compound  space group  system  method  remark  result  experimental value
Hg1 S3 Zn2  #44  -  PBEsol  -  volume per atom 21.0 Å^3/atom  -
Al5Si  Cmmm  -  HSE06  -  computed bandgap 0.00 eV  -
As5 B1 Ga4  #160  -  GFN1-xTB (tight binding)  -  K_0 68 GPa  -
Cs1 Ga1 Ge1 S3 Se1  #1  -  r²SCAN+D3(BJ)-ATM  -  CBM effective mass 0.40 m0  -
LaSi2TaO8  I-4m2  -  evGW0@PBEsol  -  computed bandgap 5.13 eV  -
Rh1 Ru2  #187  -  RPA@PBEsol  doubtful: it includes the strain energy of another functional's geometry  E_form 0.00 eV/atom  -
Ag6 Nb1 S8 Ta1  #115  -  r2SCAN  -  harmonic average of the effective mass of holes over crystal directions 0.776 m0  -
Au2 Nb3  #139  -  PBEsol  -  volume per atom 17.3 Å^3/atom  volume 17.34 Å³/atom (diffraction)
CaZnGe  P63mc  at 0.5 GPa  SG4  -  density of states N(E) averaged over approximately E_F ± 0.2 eV 0.103 states/eV per atom  -
Al1 C1 N1 Si1  #156  (0001) plane strained biaxially by +1.2%  HSE06+BSE  -  refractive index at 589 nm including excitonic effects 2.517  -
C3 N1 Ru2 Ti2  #65  -  AM05  -  density of states N(E) averaged over approximately E_F ± 0.2 eV 0.656 states/eV per atom  -
Tl2SnPbBr6  R3  -  MS0  -  harmonic average of the effective mass of holes over crystal directions 0.369 m0  -